First-principles data

r2SCAN predicts that Ta7Ru3O20 (Cmmm, No. 65) has a volume of 11.5 Å³ per atom.

r2SCAN predicts that Co2LaLiO5 (P21/m, No. 11) has a volume of 10.6 Å³ per atom.

HSE06 gives MgLaCsTe3 (Cmcm, No. 63) a theoretical least direct gap of 2.70 eV.

r2SCAN predicts that Ni2Zr3Lu3 (Amm2, No. 38) has a bulk modulus of 75 GPa.

r2SCAN gives YAgScGaO5 (P31m) a shear modulus of 42 GPa and a Young's modulus of 116 GPa.

r2SCAN+U predicts that Fe2O(PO4) (Pnma) has a net magnetic moment of 0.00 μB per atom.

r2SCAN predicts that the (0001) facet of Tl5Ti12C8 (P-6m2, No. 187) has an adsorption energy of whole H2O in r2SCAN of -0.14 eV.

r2SCAN gives tetragonal lanthanum oxyfluoride a bulk modulus of 114 GPa.

r2SCAN+U predicts that the (10-11) facet of Al3CoO6 (R-3c, No. 167) (spin-paired calculation) has an ionization potential of 6.41 eV.

r2SCAN predicts that ScB3C3 (Pmm2, No. 25) has a volume of 9.7 Å³ per atom.

r2SCAN predicts that AlBe2LiTe4 (Pc, No. 7) has a theoretical least direct gap of 2.41 eV.

r2SCAN gives the (201) facet of Zn4CuNi3 (P4/mmm, No. 123) (spin-paired calculation) a work function of 4.84 eV.

HSE06 predicts that Sn2RaO5 (C2/c, No. 15) has a theoretical least direct gap of 4.10 eV, a theoretical band gap with spin-orbit coupling of 3.99 eV, a density of 6.67 g/cm³ and an energy above competing phases of 6 meV/atom.

r2SCAN+rVV10 gives Zn2GeSiAs4 (I-42m, No. 121) a volume of 21.7 Å³ per atom.

r2SCAN predicts that YMnFeO4 (P21/c) has a formation energy of -2.56 eV per atom.

r2SCAN+rVV10 predicts that Sn5In2Ni9K2 (P-3m1, No. 164) (remark: the magnetic order is undecided) has a largest atomic moment of 0.13 μB, a magnetisation of 0.02 T, a size of the spin polarisation at Fermi level of 29 % and a lead of parallel spins over the best other order of 1 meV per magnetic atom.

r2SCAN gives Cs2Zr6TiTa2C6Bi4 (R-3, No. 148) a surface energy of the lowest termination of the easiest face of 0.06 J/m².

the study of adsorption in BEEF-vdW (on RPBE's structures) predicts that the (110) facet of Zn2Be (P4/mmm, No. 123) (slab: large) has a spread of the adsorption energy of Cl over BEEF-vdW's ensemble of 0.22 eV, a spread of the adsorption energy of OH over BEEF-vdW's ensemble of 0.29 eV and a spread of the adsorption energy of Cl less that of OH over BEEF-vdW's ensemble of 0.11 eV.

r2SCAN+rVV10 gives Mo2Te3Se (P21/m) a formation energy of -0.40 eV per atom.

DD-r2SCANH with spin-orbit coupling gives lanthanum oxytelluride (I4/mmm, No. 139) an excess of the least direct gap over the band gap by DD-r2SCANH of 0.16 eV.

r2SCAN+rVV10 gives HfMg2O4 (P4122, No. 91) a formation energy of -3.32 eV per atom.

r2SCAN predicts that Ga6Ti18CsC9O6 (P-31m, No. 162) has a formation energy of -1.41 eV per atom.

r2SCAN predicts that LiHf7Si7Te7 (C2/c) has a net magnetic moment of 0.00 μB per atom.

r2SCAN predicts that ordered Sr0.4Ca0.6F2 (R-3m, No. 166) has a density of 3.58 g/cm³, an energy above competing phases of 52 meV/atom and a cohesive energy of 5.42 eV/atom.

HSE06 gives Han purple (BaCuSi2O6) (I4/mmm, No. 139) a net magnetic moment of 0.00 μB per atom.

r2SCAN+rVV10 gives AlPt4Te4Br3 (P-3m1, No. 164) a net magnetic moment of 0.00 μB per atom.

PBEsol gives BiYBa2O6 (R-3, No. 148) a volume of 15.6 Å³ per atom. When BiYBa2O6 (Fm-3m) is measured, the volume is 15.73 Å³/atom (diffraction).

r2SCAN gives rock-salt scandium monoselenide (Fm-3m, No. 225) a volume of 20.4 Å³ per atom. Measurements on it find a volume of 20.09 Å³/atom (diffraction).

r2SCAN predicts that KScZrO4 (P-421m) has a net magnetic moment of 0.00 μB per atom.

r2SCAN+rVV10 gives CuBa2 (P63/mmc, No. 194) a density of 4.15 g/cm³, an energy above competing phases of 158 meV/atom, a cohesive energy of 2.71 eV/atom and a states at Fermi level of 0.98 per eV per atom.

r2SCAN+rVV10 predicts that ZrSeS (F-43m) has a bulk modulus of 44 GPa.

r2SCAN+rVV10 predicts that Ti2Nb4Cd4Al2C3 (P-3m1) has a volume of 15.7 Å³ per atom.